Simulation summary

cubic perovskite BaSiO3 [Pm-3m]; HSE06; ΔH_f -2.56 eV atom⁻¹ [measured: BaSiO3 (P212121): formation enthalpy -1628 kJ/mol (298 K, calorimetry)]
BiTeSe3 [P2_1/m]; r2SCAN+rVV10; ΔH_f -0.10 eV atom⁻¹
PbZn7Si8Sb4As12 [P1]; r2SCANh; ΔH_f -0.15 eV atom⁻¹
zinc vanadium oxide Zn2VO4 [Imma]; HSE06; ΔH_f -1.98 eV atom⁻¹
lead zirconium oxide PbZr15O32 [P1]; r2SCAN0; ΔH_f -3.63 eV atom⁻¹
KPbBi [Imm2]; r2SCAN+rVV10; ΔH_f -0.36 eV atom⁻¹
BaSb2O7B2 [P6_3/m]; r²SCAN; ΔH_f -2.20 eV atom⁻¹
Bi2SbTe [R-3m]; r²SCAN; ΔH_f -0.02 eV atom⁻¹
CeCoSb2 [P4/nmm]; r2SCAN+rVV10; ΔH_f -0.69 eV atom⁻¹
orthorhombic MoCaO3; r2SCAN+U; ΔH_f -2.63 eV atom⁻¹ [measured: formation enthalpy -299.4 kcal/mol (298 K)]
LaPd2Al10 intermetallic [Fmmm]; r²SCAN; ΔH_f -0.44 eV atom⁻¹
MgGeTeO6 [P312]; r²SCAN; ΔH_f -1.79 eV atom⁻¹
FeBe12 intermetallic [I4/mmm]; r²SCAN; ΔH_f -0.01 eV atom⁻¹
thallium gallium selenide TlGaSe2 [I4/mcm]; r²SCAN; ΔH_f -0.14 eV atom⁻¹
Sc3PdCu8 [R-3m]; r²SCAN; ΔH_f -0.26 eV atom⁻¹
hafnium zirconium niobium carbide HfZr8Nb7C16 [P-1]; r²SCAN; ΔH_f -0.87 eV atom⁻¹